Q: What does DFT (r2SCAN) give for Ni1 Ti3 Zn2 (P4mm)?
A: The transport spin polarization (negative if minority spins dominate) is 0.00 %, the minimum plasma frequency over all directions is 1.08 eV, the plasma frequency maximized over polarization directions is 2.67 eV, the ρλ product is 23.5 10⁻¹⁶ Ω m², the (ρλ)_min (best transport axis) is 17.3 10⁻¹⁶ Ω m² and the ρ_0λ along the worst transport axis is 80.4 10⁻¹⁶ Ω m².

Task: estimate the Boltzmann equation in r2SCAN result for La1 O6 Rh1 Te1 (P-31c).
Answer: ratio of coherence conductivity κ_c to total lattice thermal conductivity κ_L at 300 K (BTE with the r2SCAN functional) 4.12 %, highest-to-lowest directional ratio of lattice thermal conductivity κ_l at 300 K obtained by solving the BTE with r2SCAN force constants 1.44, lattice thermal conductivity along the least conductive direction at 300 K (BTE, r2SCAN) 6.14 W/(m K), r2SCAN Boltzmann-equation mean phonon linewidth relative to frequency at 300 K 0.91 % and avg. lattice thermal conductivity (LTC) at 300 K with the r2SCAN meta-GGA 7.96 W/(m K)

Task: estimate the r2SCAN+U result for Cd1 F6 Ni2 (P-31m) (remark: without scattering by spins).
Answer: κ_L along a at 300 K (BTE, r2SCAN+U) 7.09 W/(m K), lattice thermal conductivity along the b axis at 300 K (BTE, r2SCAN+U) 7.09 W/(m K), r²SCAN+U Boltzmann transport lattice thermal conductivity κ_lat along [001] at 300 K 5.56 W/(m K), lattice thermal conductivity along the most conductive direction at 300 K (BTE, r2SCAN+U) 7.09 W/(m K) and average lattice thermal conductivity of the isotopically pure crystal at 300 K (BTE, r2SCAN+U) 6.63 W/(m K)

Q: What does DFT (r2SCAN) give for GeSiO4 (I-4)?
A: The cell volume per atom is 15 Å3/atom.

Task: estimate the DFT (r2SCAN) result for antiperovskite Y3AlC (spin-unpolarized).
Answer: volumetric mass density 4.35 g/cm3, cohesive energy (E_coh) 5.26 eV per atom and electronic DOS g(E_F) 0.09 per eV per atom

Q: What does DFT (r2SCAN) give for Hg2 S3 Zn1(310) surface (Cmc21)?
A: The surface energy per unit area is 0.3 J/m^2.

Q: What does r2SCANh give for Na2Ti3O7 (disodium trititanate) (P21/m) (remark: without LO-TO splitting)?
A: The highest optical phonon frequency at Γ is 930 cm-1.

Task: estimate the DFT (r2SCAN) result for Sc4TiN4 (I4/m).
Answer: formation enthalpy -1.9 eV per atom

Q: What does r2SCAN+U give for Ba2 Fe3 O8 Y1 (P4/mmm) (remark: without scattering by spins)?
A: The κ_L along a at 300 K (BTE, r2SCAN+U) is 5.60 W/(m K), the lattice thermal conductivity along the b axis at 300 K (BTE, r2SCAN+U) is 5.60 W/(m K), the r²SCAN+U Boltzmann transport lattice thermal conductivity κ_lat along [001] at 300 K is 2.50 W/(m K), the lattice thermal conductivity along the most conductive direction at 300 K (BTE, r2SCAN+U) is 5.60 W/(m K) and the average lattice thermal conductivity of the isotopically pure crystal at 300 K (BTE, r2SCAN+U) is 4.58 W/(m K).

Q: What does r2SCAN+DMFT at 600 K with a fixed double counting give for Mn8Rh (I4/mmm)?
A: The relative change in ρ at one-tenth of the assumed scattering rate is 3 %, the thermoelectric power factor S²σ of the paramagnetic phase at 600 K from DMFT is 0.0 μW/(cm K²) and the electronic thermal conductivity κ_e in the paramagnetic state at 600 K from DMFT is 10.4 W/(m K).

Q: What does DFT (r2SCAN) give for FeB-type hafnium monosilicide (wavelength: 633, thickness: 10)?
A: The lowest plasma energy ħω_p over all polarisations is 2.93 eV, the ω_p,mid/ω_p,max (principal values) is 0.95, the reflectivity at 633 nm is 53 %, the quasi-static Q_LSPR (−ε_1/ε_2) at 633 nm is 0.00, the L* is 76 and the a* is 2.

Q: What does r2SCAN+rVV10 give for Ba2 Hf1 O4 (I4/mmm)?
A: The magnetic moment per atom is 0.0 μB/atom.

Q: What does DFT (r2SCAN) give for the (10-11) surface of Sc2Fe3Al (R-3m)?
A: The surface energy per unit area is 2.0 J/m^2.

Q: What does HSE06 with spin-orbit coupling where it matters, over all directions give for alpha-manganese(II) molybdate (C2/m) (carriers: electrons) (remark: without spin-orbit coupling)?
A: The electron effective mass m* is 4.56 m₀.

Task: estimate the DFT (r2SCAN) result for Cr1 Os1 V4 (P3m1).
Answer: formation enthalpy -0.3 eV per atom

Q: What does linear response in r2SCAN give for Ho5 S4 (R-3m)?
A: The total EPC strength is 0.60.

Task: estimate the phonons alone in r2SCAN, at 300 K result for Ti3GaC2 MAX phase (spin-orbit: if heavy).
Answer: phonon-limited electrical resistivity at 300 K 18.60 μΩ·cm and electron λ_mfp (300 K, r2SCAN, any SOC correction applied) 10.4 nm

Q: What does DFT (r2SCAN) give for Hf1 La2 O5 (Pnma)?
A: The κ_ph,a (300 K, r2SCAN BTE) is 1.41 W/(m K), the BTE-calculated b-direction phonon thermal conductivity κ_ph at 300 K in r2SCAN is 2.22 W/(m K), the lattice contribution to the c-axis thermal conductivity at 300 K from Boltzmann transport theory at the r2SCAN level is 1.75 W/(m K), the phonon mean free path at which the normalized cumulative κ_L reaches 0.5 (BTE with r2SCAN, T = 300 K) is 11.4 nm, the isotopically pure average lattice thermal conductivity at 300 K (r2SCAN, BTE) is 1.80 W/(m K) and the fractional four-phonon contribution to the inverse lifetime of heat-carrying phonons at 300 K from Boltzmann transport theory at the r2SCAN level is 17.7 %.

Q: What does DFT (r2SCAN) give for In3 Mg3 Y2 (Pmmm)?
A: The volumetric mass density is 5.12 g/cm3, the E_hull (compound itself excluded from the hull) is 24 meV per atom, the cohesive energy (E_coh) is 3.00 eV per atom and the electronic DOS g(E_F) is 0.42 per eV per atom.

Q: What does HSE06, on the structure from r2SCAN+U, of the electrons alone, at long wavelengths give for Cs2V5O13 (I4mm)?
A: The optical birefringence is 0.145 and the n is 1.812.

Q: What does DFT (r2SCAN) give for Hf1 Sb1 Te1 (Immm)?
A: The incompressibility is 81 GPa.

Task: estimate the DFT (r2SCAN) result for Al2 O5 Si1(001) surface (I41/amd) (remark: may be polar).
Answer: surface energy per unit area 3.9 J/m^2

Q: What does r2SCAN+U give for hausmannite (trimanganese tetroxide)?
A: The MFP above which phonons contribute half of κ_L at 300 K from the Boltzmann transport equation with r²SCAN+U is 59.2 nm and the four-phonon contribution to the total scattering rate of heat-carrying phonons at 300 K (BTE, r2SCAN+U) is 5.0 %.

Q: What does DFT (r2SCAN) give for marcasite LiO2 (Pnnm)?
A: The cell volume per atom is 9 Å3/atom.
Experiment gives LiO2 (Pnnm) a volume of 9.61 Å³/atom (diffraction).